Crystal; Space group; Case; Functional; Remark; Result; measured
ZnIr₃La₄; Pmm2; uniaxial strain ∥ [100]: +4.5%; vdW-DF-cx; -; electronic density of states near the Fermi level (within about 0.2 eV) 0.676 states/eV per atom; -
In₂Ti₆O; Fm3̄m; -; MACE-MPA-0 (machine-learned potential); -; lowest Γ-point phonon frequency excluding acoustic modes (imaginary reported as negative) 102.9 cm^-1; -
InCa₂; P6̄2m; lattice parameters set to Sr₂In values; WC; -; electronic density of states near the Fermi level (within about 0.2 eV) 0.769 states/eV per atom; -
Al₄FeLa; Pmma; -; DFT (PBEsol); -; formation energy per atom -0.45 eV per atom; -
InAlGa₄N₆; R3; (112̄0)-plane biaxial strain: +1%; SevenNet-0 (machine-learned potential); -; "strain energy 2.299 meV/atom; direction-averaged in-plane stress σip (positive for tension) 3.001 GPa"; -
LuOF; R3̄m; lattice parameters set to DyOF values; DFT (PBEsol); -; compression modulus 109 GPa; -
Nb₃Ba₄LiO₁₂; Im3̄m; -; mBJ; -; "strong-absorption edge at α = 10 × 10⁴ cm⁻¹ 3.641 eV; 589 nm reflectivity 14.72 %; real refractive index (589 nm) 2.245; extinction coefficient at 589 nm 0.000; real refractive index (193 nm) 1.442; extinction coefficient at 193 nm 0.746"; -
Sn₂SeTe; P4/mmm; lattice parameters set to Ge₂SeTe values; PET-OMat-S (machine-learned potential); -; lowest Γ-point phonon frequency excluding acoustic modes (imaginary reported as negative) 36.08 cm^-1; -
CoAu5; P4/mmm; +0.75% biaxial strain in the (001) plane; EAM (force field); -; V/N 16.0 Å³/atom; -
Al₂Rh₄FeCd; P4/mmm; -; r2SCAN meta-GGA; -; V/N 14.0 Å³/atom; -
CuP2WSe6; C2; -; r2SCAN+rVV10; doubtful: a missing or small moment may come from starting with too little spin, or none; W-site bond length averaged over the 6 nearest neighbours 2.552 Å; -
LaAgK₂Cl₆; Fm3̄m; -; DFT-LDA; -; V/N 29.8 Å³/atom; -
PtCo₄Si₅; P4/m; -; HISS; -; calculated band gap Eg 0.00 eV; -
WSrBa₂S₆; C2/m; -; revM06; -; calculated direct band gap 2.625 eV; -
MoNb; Pm3̄m; -; r2SCAN meta-GGA; without LO-TO splitting; ω_max(Γ) 255 cm^-1; -
Mg3Sc2Co2; C2/m; -1.6% uniaxial strain along [001]; PET-OMat-S (machine-learned potential); -; V/N 18.6 Å³/atom; -
Be₂Ge₂PSbAs₂; Pm; P1 ordered phase, 50% dissimilar pairs; MACE-MPA-0 (machine-learned potential); -; formation energy per atom -0.08 eV per atom; -
VBaH₆; R3̄; -; DFT (PBEsol); -; magnetic moment 0.13 μ_B/atom; -
Fe₂CoMn; P4/mmm; uniaxial ε_[001] = +1.5%, ε⊥ = 0; DFT (PBEsol); -; "average nearest-neighbor distance 2.423 Å; shortest Co nearest-neighbour distance 2.429 Å; maximum distance from Co to its first-shell neighbors 2.429 Å"; -
SnPdSc; P6̄2m; uniaxial strain ∥ [0001]: +1%; r2SCAN meta-GGA; -; "electronic density of states near the Fermi level (within about 0.2 eV) 0.314 states/eV per atom; strain energy 0.403 meV/atom; uniaxial stress (tension positive) 0.639 GPa"; -
VNbCu₂O₆; R3; -; WC; doubtful; hole effective mass (harmonic mean over directions) 3.021 mₑ; -
RhPtW₆; P4/mmm; -; MACE-MPA-0 (machine-learned potential); without LO-TO splitting; ω_max(Γ) 119 cm^-1; -
In₃Ru; P4₂/mnm; (110)-plane biaxial strain: +3%; HSE06 hybrid DFT; -; "a-axis lattice constant 7.051 Å; c-axis length 7.483 Å; mass per unit volume 7.962 g/cm^3; average nearest-neighbor distance 2.694 Å; shortest Ru nearest-neighbour distance 2.616 Å; maximum distance from Ru to its first-shell neighbors 3.178 Å"; unstrained In3Ru (P42/mnm): a = 7.003, c = 7.247 Å (diffraction)
B19 PtMo; -; -; DFT-LDA; -; "electronic density of states near the Fermi level (within about 0.2 eV) 0.752 states/eV per atom; avg. Fermi velocity vF 3.663 10⁵ m/s"; -
GaIn₃Sb₄; I2₁2₁2₁; -; DFT (PBEsol); -; V/N 33.0 Å³/atom; -
ThBi; R-3m; -; DFT-LDA; doubtful: it includes the strain energy of another functional's geometry; relative energy E_rel vs. the CsCl-type polymorph 307.4 meV/atom; -
Al₄Au₃SrBaAs; Pmm2; -; DFT (PBEsol); -; electronic density of states near the Fermi level (within about 0.2 eV) 0.492 states/eV per atom; -
Ga₄HgAs₄S; R3m; (101̄0)-plane biaxial strain: -1.2%; HSE06 hybrid DFT; -; "c-axis length 49.24 Å; mass per unit volume 5.855 g/cm^3; average nearest-neighbor distance 2.420 Å; shortest Hg nearest-neighbour distance 2.536 Å; maximum distance from Hg to its first-shell neighbors 2.591 Å; lattice strain Δd/d0 of the (101̄0) planes 0.782 %"; -
GeSi₇C₂; R3m; -; r2SCAN meta-GGA; -; V/N 16.4 Å³/atom; -
H6NiO3F3; R3m; -; DFT (PBEsol); doubtful; maximum spin magnetic moment on a single atom 0.779 μ_B; -
ZrS₃; Cmcm; -; HSE06+D3; -; electron effective mass 0.69 mₑ; -
LiYbTe2; Imma; -; HSE06 hybrid DFT; -; "mass per unit volume 6.604 g/cm^3; average nearest-neighbor distance 2.989 Å; a-axis lattice constant 8.485 Å; lattice constant b 12.15 Å; c-axis length 8.488 Å"; -